Computed values

## dhcp Pd, uniaxial strain ε = -0.8% along [11-20]
rMS-RPBEl results
volume: 14.8 Å³/atom
experiment: unstrained Pd (Fm-3m): volume = 14.71 Å³/atom (diffraction)